DFT results

1. trigonal NaAgPtF<sub>6</sub> (P312, #149): r²SCAN atomic volume 15.0 Å^3/atom
2. monoclinic TlHfS<sub>2</sub>Cl (P2<sub>1</sub>/m, #11), +1.5% axial strain in the [010] direction: GGA-PBEsol atomic volume 25.7 Å^3/atom
3. CsPb2F5 (I4/mmm), -0.8% uniaxial strain along [100]: WC atomic volume 18.9 Å^3/atom
4. hexagonal ordered Ba<sub>0.5</sub>Ca<sub>0.5</sub>Se (P6<sub>3</sub>/mmc, #194): HSE12+SOC atomic volume 30.8 Å^3/atom
5. ZrPbTeSe6 (Cm): MACE-MPA-0 (machine-learned potential) atomic volume 29.8 Å^3/atom
6. rhombohedral ordered AlP<sub>0.5</sub>Sb<sub>0.5</sub> (R3m, #160): PET-OMAD-S (machine-learned potential) atomic volume 24.5 Å^3/atom
7. hexagonal NbWRuC (P-6m2, #187): SCAN atomic volume 13.2 Å^3/atom
8. Ti4CuAgAl6 (C2/m): EAM (force field) (remark: doubtful: it relaxed to a cell whose proportions differ from the given one's by over 8%) atomic volume 16.9 Å^3/atom
9. orthorhombic Sc<sub>2</sub>HfTe<sub>4</sub> (Cmmm, #65), +2% biaxial strain parallel to (001): SevenNet-0 (machine-learned potential) atomic volume 28.8 Å^3/atom
10. hexagonal KGeSb (P6<sub>3</sub>mc, #186): HSE atomic volume 32.2 Å^3/atom
11. orthorhombic SrCu<sub>2</sub>O<sub>3</sub> (Cmmm, #65): SevenNet-l3i5 (machine-learned potential) atomic volume 13.6 Å^3/atom
12. rhombohedral ordered Ba<sub>0.5</sub>Ca<sub>0.5</sub>F (R-3m, #166): PET-MAD-S 1.6 (machine-learned potential) atomic volume 26.6 Å^3/atom
13. trigonal PtSSe (P3m1, #156), at a pressure of 6 GPa: rev-vdW-DF2 atomic volume 17.9 Å^3/atom
14. monoclinic PdGeS<sub>4</sub> (P2/m, #10): vdW-DF-C09 atomic volume 18.7 Å^3/atom
15. monoclinic ZrWTi<sub>2</sub>Si<sub>4</sub> (Pm, #6): GGA-PBEsol atomic volume 15.0 Å^3/atom
16. WSTe (P-3m1), +2.4% biaxial strain in the (0001) plane: r2SCAN+D3(BJ) atomic volume 22.3 Å^3/atom
17. rhombohedral AgRhSe<sub>2</sub> (R-3m, #166): SCAN atomic volume 19.2 Å^3/atom
18. hexagonal Ti<sub>2</sub>WCu<sub>6</sub> (P6/mmm, #191): r²SCAN atomic volume 12.9 Å^3/atom
19. AgPbSb (F-43m): optB88-vdW atomic volume 28.8 Å^3/atom
20. rhombohedral MgHf<sub>2</sub>C (R3m, #160): PET-MAD-S 1.6 (machine-learned potential) atomic volume 18.0 Å^3/atom
21. TaAuCuZn (F-43m): GGA-PBEsol atomic volume 15.1 Å^3/atom
22. orthorhombic CdZn<sub>2</sub>Se<sub>3</sub> (Imm2, #44): GGA-PBEsol atomic volume 24.1 Å^3/atom
23. orthorhombic ordered MgTe<sub>0.2</sub>Se<sub>0.8</sub> (Immm, #71): MACE-MPA-0 (machine-learned potential) atomic volume 22.0 Å^3/atom
24. ilmenite SnTiO<sub>3</sub>: GGA-PBEsol atomic volume 15.3 Å^3/atom
25. triclinic Ti<sub>4</sub>Ta<sub>4</sub>CrMo (P-1, #2): HSE atomic volume 16.7 Å^3/atom
26. cubic PtGe (P2<sub>1</sub>3, #198): r²SCAN atomic volume 16.5 Å^3/atom [observed: PtGe (Pnma): volume = 16.08 Å³/atom (diffraction)]
27. monoclinic ordered MgScMo<sub>0.5</sub>W<sub>0.5</sub>O<sub>4</sub> (C2/m, #12), +1.5% axial strain in the [010] direction: PET-OMat-S (machine-learned potential) (remark: not the ground state; doubtful: it relaxed to a cell whose proportions differ from the given one's by over 8%) atomic volume 12.6 Å^3/atom
28. tetragonal BaRuAs (P4/nmm, #129), +2% biaxial strain parallel to (001): r²SCAN atomic volume 29.9 Å^3/atom
29. monoclinic NaCd<sub>2</sub>InSe<sub>3</sub>S (Cm, #8): GGA-PBEsol atomic volume 28.1 Å^3/atom
30. hexagonal BaMgAs<sub>2</sub> (P-6m2, #187): LDA atomic volume 26.7 Å^3/atom
31. CsCl-type LiTl: LDA atomic volume 18.9 Å^3/atom [observed: volume = 20.07 Å³/atom (diffraction)]
32. tetragonal HfSiO<sub>4</sub> (P4/nbm, #125): r2SCAN+D3(BJ)-ATM atomic volume 9.6 Å^3/atom [observed: HfSiO4 (I41/amd): volume = 10.73 Å³/atom (diffraction)]